Simulation summary

* TiSiC$_2$ (space group P6$_3$mc): GGA-PBE density 3.500 g/cm³, mean distance to the nearest neighbour 1.928 Å, lattice constant a 3.242 Å, lattice constant c 10.42 Å, mean distance from the Ti site to its 4 nearest neighbours 2.020 Å
* Li$_2$CrTe$_2$ (space group P$\bar{4}$m2): GGA-PBE density 4.032 g/cm³, mean distance to the nearest neighbour 2.760 Å, lattice constant a 4.457 Å, lattice constant c 6.658 Å, mean distance from the Cr site to its 4 nearest neighbours 2.745 Å
* calcium nitride chloride (space group P$\bar{3}$m1): GGA-PBE density 2.759 g/cm³, mean distance to the nearest neighbour 2.584 Å, lattice constant a 3.616 Å, lattice constant c 6.890 Å, mean distance from the Cl site to its 6 nearest neighbours 3.023 Å
* Cu$_3$HgC (space group Pm$\bar{3}$m): GGA-PBE density 10.39 g/cm³, mean distance to the nearest neighbour 2.170 Å, lattice constant a 4.009 Å, mean distance from the Cu site to its 2 nearest neighbours 2.004 Å
* Ga$_4$P$_3$As (space group R3m): GGA-PBEsol density 4.479 g/cm³, mean distance to the nearest neighbour 2.363 Å, lattice constant a 3.883 Å, lattice constant c 38.05 Å, mean distance from the Ga site to its 4 nearest neighbours 2.378 Å
* InGaAs$_2$ (space group P3m1): GGA-PBEsol density 5.455 g/cm³, mean distance to the nearest neighbour 2.503 Å, lattice constant a 4.143 Å, lattice constant c 6.849 Å, mean distance from the As site to its 4 nearest neighbours 2.549 Å
* PbSrTi$_2$O$_6$ (space group Pmm2): GGA-PBE density 5.811 g/cm³, mean distance to the nearest neighbour 1.992 Å, lattice constant a 3.813 Å, lattice constant b 7.668 Å, lattice constant c 4.756 Å, mean distance from the Ti site to its 6 nearest neighbours 2.114 Å
* hexagonal close-packed platinum: GGA-PBEsol density 21.42 g/cm³, mean distance to the nearest neighbour 2.725 Å, lattice constant a 2.725 Å, lattice constant c 4.704 Å, shortest distance from Pt to another atom 2.725 Å; vs experimental value: Pt (native platinum, Fm-3m): density = 21.45 g/cm³
* Au$_2$H$_2$PCl (space group Pm): PBE+D3(BJ) density 7.006 g/cm³, mean distance to the nearest neighbour 1.655 Å, lattice constant a 3.721 Å, lattice constant b 4.531 Å, lattice constant c 6.627 Å, β of the conventional cell 101.2 °
* HfZrSe$_4$ (space group P$\bar{4}$m2): GGA-PBEsol density 7.020 g/cm³, mean distance to the nearest neighbour 2.661 Å, lattice constant a 4.572 Å, lattice constant c 6.625 Å, mean distance from the Se site to its 2 nearest neighbours 2.661 Å
* FeIr$_3$ (space group Pm$\bar{3}$m): GGA-PBEsol density 19.98 g/cm³, mean distance to the nearest neighbour 2.649 Å, lattice constant a 3.746 Å, mean distance from the Fe site to its 12 nearest neighbours 2.649 Å; vs experimental value: density = 19.3 g/cm³ (chengdeite, X-ray density), a = 3.792 Å (chengdeite)
* SrNaIn$_2$ (space group Fm$\bar{3}$m), -0.8% uniaxial strain parallel to [110]: GGA-PBE density 4.626 g/cm³, mean distance to the nearest neighbour 3.403 Å, shortest distance from In to its first shell of neighbours 3.401 Å, longest distance from In to its first shell of neighbours 3.421 Å, mean transverse strain 0.284 %
* K5NaSe3 (space group P-62m): GGA-PBE density 2.228 g/cm³, mean distance to the nearest neighbour 3.098 Å, lattice constant a 9.012 Å, lattice constant c 4.825 Å, mean distance from the K site to its first shell of neighbours 3.468 Å
* PbSi3C2Ge2 (space group Cm): GGA-PBEsol density 5.324 g/cm³, mean distance to the nearest neighbour 2.094 Å, lattice constant a 10.98 Å, lattice constant b 3.080 Å, lattice constant c 8.663 Å, β of the conventional cell 101.1 °
* lithium iron arsenide (space group P4/nmm), magnetic moments reversed on every other (100) plane: GGA-PBE density 5.224 g/cm³, mean distance to the nearest neighbour 2.459 Å
* FeVAs2 (space group Pmn2_1): GGA-PBEsol density 7.508 g/cm³, mean distance to the nearest neighbour 2.385 Å, lattice constant a 3.299 Å, lattice constant b 5.606 Å, lattice constant c 6.137 Å, mean distance from the Fe site to its 10 nearest neighbours 2.630 Å
* CrTiNbN$_3$ (space group P$\bar{3}$m1), P$\bar{3}$m1 ordering, 33% unlike pairs: GGA-PBEsol density 6.900 g/cm³, mean distance to the nearest neighbour 2.088 Å, lattice constant a 3.003 Å, lattice constant c 14.46 Å
* MoIr$_9$ (space group P$\bar{6}$m2): GGA-PBEsol density 21.37 g/cm³, mean distance to the nearest neighbour 2.695 Å, lattice constant a 2.726 Å, lattice constant c 22.05 Å, mean distance from the Ir site to its 12 nearest neighbours 2.719 Å
* PtCu$_3$Al$_8$ (space group C2): GGA-PBE density 5.433 g/cm³, mean distance to the nearest neighbour 2.534 Å, lattice constant a 7.761 Å, lattice constant b 6.082 Å, lattice constant c 7.956 Å, β of the conventional cell 101.7 °
* V$_4$Au$_5$ (space group I4/mmm): GGA-PBEsol density 14.32 g/cm³, mean distance to the nearest neighbour 2.613 Å, lattice constant a 9.039 Å, lattice constant c 3.374 Å, mean distance from the Au site to its first shell of neighbours 2.903 Å
* Pb$_7$Se$_6$Te (space group C2/m): GGA-PBEsol density 8.368 g/cm³, mean distance to the nearest neighbour 3.056 Å, lattice constant a 18.96 Å, lattice constant b 4.351 Å, lattice constant c 10.65 Å, β of the conventional cell 112.0 °
* MgB$_2$ZrO$_6$ (space group R$\bar{3}$): GGA-PBEsol density 3.928 g/cm³, mean distance to the nearest neighbour 1.529 Å, lattice constant a 4.756 Å, lattice constant c 15.09 Å, mean distance from the Zr site to its 6 nearest neighbours 2.105 Å
* BaSrHf2Pd4Bi4 (space group R3m): GGA-PBEsol density 9.921 g/cm³, mean distance to the nearest neighbour 2.766 Å, lattice constant a 4.628 Å, lattice constant c 49.92 Å, mean distance from the Pd site to its first shell of neighbours 2.820 Å
* tantalum monoarsenide (space group I4$_1$md): GGA-PBEsol density 12.44 g/cm³, mean distance to the nearest neighbour 2.597 Å, lattice constant a 3.432 Å, lattice constant c 11.60 Å, mean distance from the Ta site to its 6 nearest neighbours 2.603 Å; vs experimental value: a = 3.435, c = 11.641 Å (body-centred tetragonal NbAs type, literature crystal structure determination)